Computed values

Crystal & Symmetry & System & Functional & Remark & Average volume per atom [Å^3/atom] & expt. \\
\hline
Nb2GeSTe & P3m1 & - & optB88-vdW & - & 22.1 & - \\
cesium lead bromide CsPbBr$_3$ & Cmcm & +2% uniaxial strain along [100] & DFT (r2SCAN) & - & 39.0 & unstrained CsPbBr3 (Pnma): volume = 39.83 Å³/atom (diffraction) \\
ordered Hf$_{0.25}$Ti$_{0.75}$Si & Pmmm & -3% uniaxial strain along [100] & DFT (PBEsol) & - & 14.8 & - \\
WGe2 & P6222 & - & MS1 & - & 14.9 & - \\
potassium barium platinum oxide KBa$_2$PtO$_6$ & P4/mmm & - & DFT (r2SCAN) & - & 15.5 & - \\
brookite TiO2 & Pbca & - & DFT (PBEsol) & - & 10.7 & volume = 10.72 Å³/atom (diffraction) \\
C6 Cl2 S4 Sb2 & P2$_1$/c & - & rVV10 & - & 22.7 & - \\
indium sulfide InS$_2$ & P$\bar{3}$m1 & - & MACE-MPA-0 (machine-learned potential) & - & 22.1 & - \\
B2 BaS & - & at 6 GPa & PBEsol+D3(BJ) & - & 23.9 & BaS (Fm-3m) at ambient pressure: volume = 32.58 Å³/atom (diffraction) \\
vanadium manganese gallium carbide V$_3$MnGa$_2$C$_2$ & P$\bar{3}$m1 & P-3m1 order with 0% unlike pairs & PET-OMat-S (machine-learned potential) & - & 11.8 & - \\
Cd1 Mn1 S1 Se1 & Pmm2 & - & DFT (PBEsol) & - & 24.5 & - \\
lithium lanthanum iron oxide LiLa$_2$FeO$_6$ & R$\bar{3}$ & - & r2SCAN+rVV10 & not the ground state & 11.1 & - \\